Simulation summary

* GeIn2Te4 (space group R3m, No. 160), Br replacing Te (next to 3 Ge and 3 In), doped with 25% bromine: DFT (LDA) N(E) within ~0.4 eV of EF 0.333 states/eV per atom
* rock salt zinc monoxide, (110) facet, 6.0 Å thick layer: PBEsol+D3(BJ) ionization energy 5.30 eV [observed: ZnO (P63mc): ionisation energy 7.82 eV (photoemission threshold)]
* SnPtSSe3 (space group Pm, No. 6), two-dimensional (2D) nanosheet, 4-layer stack: r2SCAN+rVV10 harmonic mean of the directional hole effective masses 0.640 m_0
* HfNi2Sb (space group P63/mmc): DFT (r2SCAN) N(E) within ~0.4 eV of EF 0.568 states/eV per atom
* TaWO4 (space group Cmmm), (100) surface, 14.0 Å film: DFT (PBEsol) surface formation energy 1.47 J/m^2
* platinum disulphide (PtS2) (space group P-3m1, No. 164), two-dimensional (2D) nanosheet, 4-layer stack: HSE03 ionization energy 5.67 eV
* HfZrCN (space group P3m1, No. 156), S replacing N, sublattice concentration 1/9: DFT (LDA) N(E) within ~0.4 eV of EF 0.314 states/eV per atom
* Ga6TeSe5, two-dimensional (2D) nanosheet: DFT (r2SCAN) (remark: doubtful) electron affinity 3.57 eV
* AgBiCrMoO8 (space group I-4, No. 82): DFT (r2SCAN) (remark: doubtful: it includes the strain energy of another functional's geometry) ΔEf -1.68 eV per atom
* Ga4Al2P5N (space group C2), neutral Al interstitial, 36-atom cell, from the pure elements: DFT (r2SCAN) formation energy E_f 3.38 eV
* TaNbW2O8 (space group Cmm2), (010) surface, 7.0 Å film: DFT (r2SCAN) (remark: doubtful: it includes the strain energy of another functional's geometry) surface formation energy 1.46 J/m^2
* ScAlO3 (space group R3c): DFT (PBEsol) harmonic mean of the directional hole effective masses 1.096 m_0
* MoRu (space group P-6m2): DFT (PBE) ΔEf 0.07 eV per atom
* InBP2 (space group R3m, No. 160), (11-20) facet, 7.4 Å thick layer: revPBE ionization energy 4.90 eV
* Ir2PtNiSi4 (space group Pm, No. 6): DFT (PBE) N(E) within ~0.4 eV of EF 0.240 states/eV per atom
* Mg5ZnCdSe7 (space group Imm2, No. 44), neutral Cd self-interstitial, 28-atom supercell: DFT (r2SCAN) maximum host-atom displacement 2.985 Å
* TaRuCo2 (space group P4/mmm, No. 123): DFT (r2SCAN) N(E) within ~0.4 eV of EF 1.017 states/eV per atom
* ordered SnS1.5Se0.5 (space group Cm, No. 8), two-dimensional (2D) nanosheet, 4-layer stack: HSE06@PBE calculated Eg (direct) 1.551 eV
* ordered MoSe1.5Te0.5 (space group P3m1, No. 156), Bi replacing Se (site 3 of 3), (0001)-oriented, in-plane biaxial strain of -1.5%, 1 of 12 sites doped: DFT (LDA) (remark: doubtful: it includes the strain energy of another functional's geometry) substitutional energy 2.15 eV
* ZnSnAsSb (space group R3m, No. 160), (11-20) facet, 8.5 Å thick layer: PW91 electron affinity 4.34 eV
* GaAl2PAs2 (space group P3m1), (11-20) surface, 5.9 Å film: PBE+D3(BJ) calculated Eg (direct) 0.455 eV
* SO6I2 (space group C2/c): PBE+D3(BJ) unit-cell parameter a 15.29 Å, b-axis lattice constant 4.711 Å, c-axis lattice parameter 9.909 Å, D_calc 4.275 g/cc, mean nearest-neighbour distance 1.716 Å, conventional unit cell angle β 123.7 deg
* 24R-carborundum, In replacing Si (site 7 of 8), doped with 12.5% indium: DFT (PBE) unit-cell parameter a 3.128 Å, c-axis lattice parameter 63.14 Å, average distance from the dopant site to its 4 nearest neighbors 2.189 Å, volume change per atom 6.163 %
* AuTl2 (space group I4/mcm, No. 140), (101) facet, 6.7 Å thick layer: DFT (PBEsol) workfunction 3.83 eV
* ordered InP0.25As0.75 (space group Pmm2, No. 25), S replacing As (site 2 of 2), 8.33% S-doped, under +3.6% (001) epitaxial strain: DFT (PBE) calculated occupied-unoccupied gap 0.000 eV
* AlBN2 (space group P-4m2, No. 115), Zn replacing Al, sublattice concentration 1/8: DFT (r2SCAN) largest single-site spin moment (m_max) 0.129 Bohr magnetons
* HFeSe2 (space group Pnma): DFT (PBE) N(E) within ~0.4 eV of EF 0.631 states/eV per atom
* BaMg2Zn2Si3 (space group P-4m2), Cs substituting for Ba, 1 in 4: DFT (PBEsol) unit-cell parameter a 4.477 Å, c-axis lattice parameter 8.157 Å, average distance from the dopant site to its 16 nearest neighbors 3.421 Å, volume change per atom 1.084 %
* TiMoN2 (space group P-6m2, No. 187), C replacing N, 25% C-doped, under +0.8% (0001) epitaxial strain: revPBE N(E) within ~0.4 eV of EF 0.455 states/eV per atom
* zinc-blende CdS (space group F-43m), (110) surface, 6.2 Å film: hybrid DFT (HSE06) ionization energy 6.48 eV [observed: CdS (phase not stated): ionisation energy 6.7 eV (single crystal, (110) face, 1x1 surface)]
* 3R-tungsten(IV) sulfide, two-dimensional (2D) nanosheet, 5-layer stack: DFT (LDA) (remark: doubtful) ionization energy 4.77 eV [observed: WS2 (R3m): ionisation energy 5.74 eV (film, 1 layer)]
* ZrSi2-type hafnium disilicide, (001) facet, 9.1 Å thick layer: vdW-DF (remark: doubtful) N(E) within ~0.2 eV of EF 0.301 states/eV per atom